First-principles data

1. LuPd$_{2}$Cd (space group Fm-3m): r2SCAN meta-GGA crystallographic density D$_{x}$ 11.33 g cm⁻³, ΔE vs. competing phases -6 meV atom⁻¹, atomisation energy per atom 4.17 eV per atom, DOS at the Fermi level 0.47 per eV per atom
2. Zr4SBr2 (space group R3m): r2SCAN meta-GGA formation energy per atom -1.19 eV per atom
3. TlMoO$_{3}$ (space group Pm-3m): r2SCAN meta-GGA largest atomic magnetic moment 0.09 μB, spontaneous magnetization 0.03 T, absolute value of the spin polarization at E$_{F}$ 5 %
4. SrGa (space group Cmcm): anisotropic Eliashberg theory in PBEsol superconducting transition temperature from anisotropic Eliashberg theory 1.3 K
5. Li$_{2}$CdGe$_{3}$ (space group I-42d): r2SCAN meta-GGA computed energy gap 0.00 eV
6. cesium bromodiiodide (CsI$_{2}$Br) (space group Pnma): r2SCAN+rVV10, averaged at 300 K average hole effective mass 4.78 mₑ
7. Sr3SnTe4 (space group Cm): r2SCAN+rVV10 net spin moment 0.00 Bohr magnetons per atom
8. BaLuTe$_{2}$ (space group R-3m): r2SCAN+rVV10 formation energy per atom -1.69 eV per atom
9. Li4ICl3 (space group Pm-3m): r2SCAN+rVV10 formation energy per atom -1.86 eV per atom
10. NbMoSiP (space group P3m1): a learned potential, which relaxed it where DFT didn't MLIP-relaxed volume 15.21 Å^3/atom, energy of formation from structural optimisation using only a machine-learning force field -0.598 eV per atom, energy relative to competing phases after MLIP-only relaxation 162 meV atom⁻¹
11. RbAc2CuTeS3 (space group Cmcm): r2SCAN meta-GGA crystallographic density D$_{x}$ 5.39 g cm⁻³, ΔE vs. competing phases 56 meV atom⁻¹, atomisation energy per atom 4.65 eV per atom
12. K2NiF4-type Sr$_{2}$HfO$_{4}$: HSE06 hybrid DFT computed energy gap 5.27 eV
13. Rb2IrTlH6 (space group Fm-3m): r2SCAN+rVV10 computed E$_{g}$ (direct) 2.26 eV
14. YbRhIn$_{4}$ (space group Pmma): the Hubbard-I limit (on PBEsol, with multiplets scaled to measurement) f-ion oxidation state (Hubbard-I) 2
15. bismuth oxide iodide (BiOI) (space group C2/m): r2SCAN+D4 crystallographic density D$_{x}$ 7.12 g cm⁻³, ΔE vs. competing phases 108 meV atom⁻¹ [measured: BiOI (P4/nmm): density 7.92 g/cm³]
16. RbMn2AuAs2 (space group I4/mmm): r2SCAN+rVV10 DOS effective mass of electrons m$_{de}$ 0.33 mₑ, m*$_{e}$ along the lightest axis 0.25 mₑ, electron effective mass in the heaviest direction 0.72 mₑ, interband spacing to the next-higher band at the electron band edge 1.28 eV, hole density-of-states effective mass 1.18 mₑ, smallest principal effective mass of holes 0.44 mₑ